DFT results

Within vdW-DF3-opt1, CFN in Pmmn is found to have a volume of 16.2 Å³/atom.
Within HSE06, GaAlBSb3 in Cm (P1 order with 57% unlike pairs) is found to have a volume of 25.0 Å³/atom.
Within LDA, Pt3AgIn2 in P4/mmm is found to have a volume of 16.5 Å³/atom.
La3Pd2Ge2 in Immm was studied in HSE03+SOC, where its volume equals 25.5 Å³/atom.
In experiments on C6H2B2Cl2O4 (P-1), the volume is 13.04 Å³/atom (100 K, diffraction). Within r2SCAN+D4, C6H2B2Cl2O4 in P-1 is found to have a volume of 12.8 Å³/atom.
As measured, InN (P63mc) has a volume of 15.39 Å³/atom (diffraction). Within PET-OMat-S (machine-learned potential), InN (indium nitride) in P42/mnm is found to have a volume of 16.8 Å³/atom.
Sc3YN2 in P63/mmc (-1.2% biaxial strain in the (0001) plane) was studied in r2SCAN, where its volume equals 16.6 Å³/atom.
Within PET-OMat-S (machine-learned potential), V3Pt5 in P4/mmm is found to have a volume of 14.6 Å³/atom.
Within PBEsol, CaSnF6 in Fm-3m is found to have a volume of 18.8 Å³/atom.
Ga3Al3P4As2 in P3m1 was studied in PBEsol+SOC, where its volume equals 21.1 Å³/atom.
MoSe2 (molybdenum diselenide) in C2/m (at 1 GPa) was studied in optPBE-vdW, where its volume equals 21.4 Å³/atom.
SrYAuS3 in C2/m was studied in MACE-MPA-0+D3(BJ) (machine-learned potential), where its volume equals 22.3 Å³/atom.
Cr3Ni in Pm-3n (+1% biaxial strain in the (001) plane) was studied in r2SCAN, where its volume equals 11.1 Å³/atom.
Within PBEsol, Hf2PdZn in Fm-3m is found to have a volume of 17.6 Å³/atom.
CoAg2Cu2Al5 in Cm was studied in r2SCAN+rVV10, where its volume equals 14.7 Å³/atom.
Experiment gives unstrained TiAl2 (Cmmm) a volume of 16.09 Å³/atom (diffraction). ZrGa2-type TiAl2 (+1.5% biaxial strain in the (100) plane) was studied in PET-OMat-S (machine-learned potential), where its volume equals 16.2 Å³/atom.